Experiment gives unstrained SiC (zincblende, F-43m) an electron mass of 0.31 m_e. At the PBE+D3 level, zinc-blende silicon carbide (under uniaxial strain of -1% in the [110] direction) (remark: doubtful) shows a m_e* of 0.29 m0.
According to GGA-PBE, cubic boron arsenide (F-43m) (under biaxial strain of +1.2% in the (111) plane) has a m_e* of 0.30 m0.
Experiment gives GaP (F-43m) an electron mass of 0.35 m_e (zincblende). At the WC level, 3C-gallium phosphide shows a m_e* of 0.32 m0.
When BP (zincblende, F-43m) at ambient pressure is measured, the electron mass is 0.67 m_e (300 K). At the r²SCAN level, wurtzite boron phosphide (P63mc) (P = 4 GPa) shows a m_e* of 0.33 m0.
At the GGA-PBE level, ordered Sc0.5In0.5N (P3m1) shows a m_e* of 0.20 m0.
According to DFT-LDA, ordered Sc0.5Al0.5N (R3m) (under uniaxial strain of -1.6% in the [1-100] direction) (remark: doubtful: the k-points may have missed a band edge, or a crossing of bands) has a m_e* of 1.51 m0.
At the rSCAN level, InAl3As4 (R3m) shows a m_e* of 0.32 m0.
According to GGA-PBE, calcite-type zinc carbonate has a m_e* of 0.67 m0.
Measurements on ZnS (P63mc) at ambient pressure find an electron mass of 0.28 m_e (experimental value quoted from Madelung's 1992 compilation). At the mBJ level, wurtzite zinc sulfide (P = 5 GPa) shows a m_e* of 0.27 m0.
In the lab, SiO2 (amorphous) shows an electron mass of 0.5 m_e (film, tunnelling effective mass, thermally grown thin oxide, Fowler-Nordheim tunnelling). According to GGA-PBEsol, beta-cristobalite silica (I-42d) (P = 8 GPa) has a m_e* of 0.48 m0.
When GaN (F-43m) is measured, the electron mass is 0.15 m_e (zincblende). At the GGA-PBEsol level, zinc-blende gallium nitride (F-43m) shows a m_e* of 0.16 m0.